| Crystal | Space group | Case | Theory | Remark | Result | lab value |
|---|---|---|---|---|---|---|
| In3S4 | P-43m | - | DFT (LDA) | - | volume 26 Å³/atom | In3S4 (Fd-3m): volume 22.02 Å³/atom (diffraction) |
| Ga2Te5 | I4/m | +1% uniaxial strain along [100] | DSH | - | calculated energy band gap 1.7 eV | Ga2Te5 (I4/m): smallest direct gap 1.36 eV (film, optical absorption corrected for scattering) |
| C32H34N2O2S2 | P-1 | at 4.5 GPa | DD-PBE0 | - | calculated minimum vertical band gap 2.088 eV | - |
| Sn7SSe4Te2 | R-3m | with the lattice vectors of Pb7SSe4Te2 | hybrid DFT (HSE06) | - | calculated energy band gap 0.2 eV | - |
| Sn2BiNbO6 | R3 | - | DFT (LDA) | - | effective mass of electrons 1.15 m_e | - |
| zinc-blende MnTe | - | (111) biaxial strain, ε = -0.75% | DFT (r2SCAN) | - | max. atomic spin moment m_s 4.510 μ_B; m_L (most magnetic element) 0.012 μ_B; ΔE vs. the undeformed cell 0.773 meV per atom; mean in-plane stress (negative in compression) -0.509 GPa | unstrained MnTe (NiAs type, P63/mmc): ordered moment 5 μB (for Mn) |
| KNbS3 | Amm2 | -2.4% uniaxial strain along [001] | PET-OMAD-S (machine-learned potential) | - | ΔE vs. the undeformed cell 1.625 meV per atom; uniaxial stress σ (positive in tension) -0.960 GPa | - |
| C10H7As3 | P-1 | - | optB88-vdW | doubtful: it includes the strain energy of another functional's geometry | heat of formation 0.3 eV atom⁻¹ | - |
| KRb5Ag2Br4 | C2/m | -1.5% uniaxial strain along [100] | hybrid DFT (HSE06) | - | unit-cell edge length a 8.511 angstrom; b lattice parameter 15.16 angstrom; lattice parameter c 8.686 angstrom; theoretical density 3.156 g/cc; average distance from each atom to its closest neighbor 3.462 angstrom; shortest bond length from Rb to its first coordination sphere 3.449 angstrom | - |
| tetragonal Lu2Ge2O7 | - | - | vdW-DF-cx | doubtful | hole conductivity effective mass (directional harmonic mean) 2.323 m_e | - |
| Cr2B | I4/mcm | uniaxial [001] strain of +2% | DFT (r2SCAN) | - | average DOS within approximately ±0.2 eV of the Fermi level 0.748 states/eV per atom; ΔE vs. the undeformed cell 4.544 meV per atom; uniaxial stress σ (positive in tension) 7.833 GPa | - |
| PbHg3TeSe3 | Cm | - | DFT-PBEsol | - | theoretical density 8.134 g/cc; average distance from each atom to its closest neighbor 2.704 angstrom; unit-cell edge length a 15.56 angstrom; b lattice parameter 4.441 angstrom; lattice parameter c 7.283 angstrom; conventional unit cell angle β 107.8 degrees | - |
| Mg2SnCdSe4 | C2/m | - | GW (G0W0@PBEsol) | - | calculated energy band gap 0.8 eV | - |
| Sc2CuC2 | C2/m | uniaxial [001] strain of -3% | PET-OMat-S (machine-learned potential) | doubtful: it relaxed to a cell whose proportions differ from the given one's by over 8% | volume 13 Å³/atom | - |
| Ga6AsBi5 | R3 | - | MS0 | - | average DOS within approximately ±0.4 eV of the Fermi level 0.100 states/eV per atom | - |
| KVN2 | Fd-3m | - | SG4 | - | Voigt–Reuss–Hill shear modulus 31.65 GPa; aggregate Young's modulus Y (VRH) 86.55 GPa; second-order elastic constant C11 132.3 GPa; second-order elastic constant C12 96.85 GPa; second-order elastic constant C44 46.60 GPa | - |
| In3Al2N5 | R-3m | - | DFT-PBEsol | - | volume 11 Å³/atom | - |
| ZrSnPtSe6 | P3m1 | +1% biaxial strain in the (0001) plane | HSE06+D3 | - | volume 25 Å³/atom | - |
| Sb2AsS2 | C2/m | (100) biaxial strain, ε = +3% | MN12-SX | - | calculated energy band gap 1.0 eV | - |
| NaGaTe2 | Cccm | - | TASK | - | calculated energy band gap 1.2 eV | - |
| TiCu2Al | P4/mmm | ordering with P4/mmm symmetry, 33% of pairs unlike | BEEF-vdW | doubtful: it includes the strain energy of another functional's geometry | energy difference ΔE with respect to the Fm-3m ordered configuration 114.4 meV per atom | - |
| PtNi2In4 | R-3m | uniaxial [0001] strain of -1.5% | MACE-MPA-0 (machine-learned potential) | - | volume 20 Å³/atom | - |
| Ni5PtAl2 | I4/mmm | - | hybrid DFT (HSE06) | - | heat of formation -0.6 eV atom⁻¹ | - |
| SnBr3 | R-3 | - | HLE16 | - | calculated minimum vertical band gap 2.438 eV | - |